Computed values

Cu15ZnAl4 [P4/mmm] / r2SCAN / states at the Fermi level per eV per atom of its element (Cu 3d) 0.095 / states at the Fermi level per eV per atom of its element (Zn 3d) 0.007 / states at the Fermi level per eV per atom of its element (Al 3p) 0.47
monoclinic Ge$_2$RhSc$_2$ [C2/m] / r2SCAN / mean interband ε2 from 800 to 2500 nm 28
tetragonal Ga$_2$PPd$_8$ [P4/mmm] / r2SCAN (remark: metallic, and in good metals electrons carry most of the heat) / bulk over shear modulus 2.97 / longitudinal sound speed 4.97 km/s / transverse sound speed 2.40 km/s / mean sound speed 2.69 km/s / Debye temperature 327 K / minimum lattice thermal conductivity 0.90 W/(m K)
rhombohedral Cu$_2$RhSc$_4$Zn [R$\bar{3}$m] / r2SCAN / field gradient Vzz (Zn) -1.02 ×10²¹ V/m² / field gradient's asymmetry (Zn) 0.00 / quadrupole coupling size (Zn) 3.01 MHz / highest NQR line (Zn) 0.903 MHz
trigonal Cu$_2$Ga$_2$LaMg [P$\bar{3}$m1] / r2SCAN / elastic constant (C11) 160 GPa / elastic constant (C12) 59.6 GPa / elastic constant (C13) 43.9 GPa / elastic constant (C33) 131 GPa / elastic constant (C44) 42.4 GPa / elastic constant (C14) 10.9 GPa
body-centered cubic Pb / r2SCAN / volume 31 Å³/atom; vs experiment: Pb (Fm-3m): volume 30.32 Å³/atom (diffraction)
Cd2Ru2O7 [Fd-3m] / r2SCAN / shear modulus 89.5 GPa / Young's modulus 231 GPa / Poisson ratio 0.29 / density 6.88 g/cm³ / hydrostatic bulk modulus 181 GPa / universal anisotropy index 0.05
La2Rh4Ge3 [Cmce] / r2SCAN / interband ε2 (0.5 eV) 66 / interband ε2 (0.75 eV) 50 / interband ε2 (1 eV) 37 / interband ε2 (1.25 eV) 29 / interband ε2 (1.5 eV) 24 / interband ε2 (2 eV) 20
CaLa2CoBi [P4/mmm] / r²SCAN+rVV10 / nearest neighbours (La–Co) 2.54 Å / nearest neighbours (Ca–Co) 2.78 Å / nearest neighbours (Ca–Bi) 3.59 Å
triclinic C$_{12}$H$_{12}$N$_{10}$NiO$_4$S$_2$ [P$\bar{1}$] / r²SCAN+rVV10 / magnetisation 0.052 T
rhombohedral Er$_3$PuRb$_3$S$_8$ [R$\bar{3}$m] / r²SCAN+rVV10 shifted to the HSE06 gap (remark: 4f levels left out) / computed onset above band gap 0.22 eV / onset of direct absorption at 10 per μm 4.04 eV / direct absorption at 589 nm 0.00 per μm / efficiency of an ideal solar cell 0.5 μm thick by direct absorption 16.5 %
orthorhombic AgCdCsO$_2$ [Cmme] / r2SCAN / nearest neighbours (Ag–O) 2.08 Å / nearest neighbours (Cd–O) 2.24 Å / nearest neighbours (Cs–O) 3.02 Å
triclinic C$_{14}$H$_{14}$Br$_4$O$_5$ [P$\bar{1}$] / r²SCAN+rVV10 / electron mass (at 17° from the normal to the ac plane) 6.3 m_e / electron mass (at 11° from [11−1]) 7.0 m_e / electron mass (at 21° from a) 13 m_e
Mg2IBr3 [P-3m1] / r²SCAN+rVV10 / electron mass (in the ab plane) 0.28 m_e / electron mass (along c) 0.34 m_e
orthorhombic Ba$_2$In$_5$Mg$_5$ [Pmmm] / r2SCAN / nearest neighbours (Mg–In) 2.99 Å / nearest neighbours (In–In) 3.11 Å / nearest neighbours (Ba–In) 3.64 Å
cubic Cl$_6$Cs$_2$PbPd [Fm$\bar{3}$m] / r²SCAN+rVV10 / largest spin moment within a sphere 1.09 μB